DFT results

formula & space group & theory & bulk modulus [GPa] & experimental value \\
\hline
ordered Mg0.5Zn0.5S & P4/mmm, no. 123 & PBE & 79 & - \\
ordered In0.5Al0.5Sb & P3m1, no. 156 & MACE-MPA-0 (machine-learned potential) & 44 & - \\
wurtzite BP & P63mc & LDA & 177 & BP (zinc blende, F-43m): bulk modulus 173 GPa (elastic measurements) \\
LiPtCdGa intermetallic & F-43m, no. 216 & PET-OMAD-S (machine-learned potential) & 105 & - \\